Simulation summary

At the r²SCAN+rVV10 level, Rb2RuTaO6 (space group Imma) shows a ΔEf of -2.12 eV per atom.

According to DFT (PBE), VCoP (space group Pnma, #62) (spin-restricted) has a volumetric mass density of 6.82 g/cm³, a cohesion energy of 5.47 eV per atom and a N(EF) of 0.98 per eV per atom.

According to r2SCAN meta-GGA, CsRbO (space group Pnma, #62) has a volumetric mass density of 4.96 g/cm³, a ΔE vs. competing phases of 37 meV per atom and a cohesion energy of 2.47 eV per atom.

According to r²SCAN+U, RbMgVCl6 (space group P312, #149) has a magnetic moment of 0.22 μ_B/atom.

According to r²SCAN+rVV10, CoAsS3 (space group Pnma, #62) has a ΔEf of -0.34 eV per atom.

According to DFT (PBE), hexagonal tantalum disilicide has a mean atomic volume of 14.7 Å^3/atom. Experiment gives it a volume of 14.47 Å³/atom (diffraction).

According to r²SCAN+rVV10, MgFeO2(OH) (space group P3m1, #156) has a calculated smallest valence-to-conduction band separation at the same k-point of 1.70 eV.

At the DFT (PBE) level, CsMoO2F3 (space group Imma) shows a volumetric mass density of 3.81 g/cm³, a ΔE vs. competing phases of -86 meV per atom and a cohesion energy of 4.92 eV per atom. As measured, CsMoO2F3 (phase not stated) has a density of 4.19 g/cm³ (powder, direct density measurement).

According to r²SCAN+U, CdFeO2 (space group C2/m, #12) has a maximum local magnetic moment of 3.42 Bohr magnetons, a net magnetization of 0.00 T, a magnitude of the spin polarization at the Fermi level of 0.0 % and an E(lowest non-FM order) − E(FM) of -5 meV per magnetic atom.

At the DFT (PBE) level, ZnMoTeO6 (space group P21212, #18) shows a volumetric mass density of 4.97 g/cm³, a ΔE vs. competing phases of 17 meV per atom and a cohesion energy of 4.71 eV per atom. Measurements on it find a density of 5.412 g/cm³ (orthorhombic, from X-ray cell).

According to an optimally tuned hybrid with spin-orbit coupling, Tl2HfF6 (space group C2/c) has a calculated band gap Eg of 6.02 eV.

At the r²SCAN+U level, DyNiO3 (space group P21/c) shows a mean atomic volume of 10.6 Å^3/atom.

According to HSE06 hybrid DFT, Cs2NaGaF6 (space group P-3m1, #164) has a calculated smallest valence-to-conduction band separation at the same k-point of 8.28 eV.

According to r2SCAN meta-GGA, ScV2Al4 (space group I4/mmm, #139) has a mean atomic volume of 15.9 Å^3/atom.

At the PBEsol+DMFT at 600 K, paramagnetic level, spinel dicobalt silicate (kelvin: 600) shows a DMFT band gap in the paramagnetic phase of 3.9 eV, a maximum single-axis long-lived local moment of the paramagnetic phase from DMFT of 2.9 Bohr magnetons and a highest DMFT-calculated instantaneous local moment along the quantization axis of 2.90 Bohr magnetons.

According to DFT (PBE), B2O2S (space group R3, #146) has a ΔEf of -1.72 eV per atom.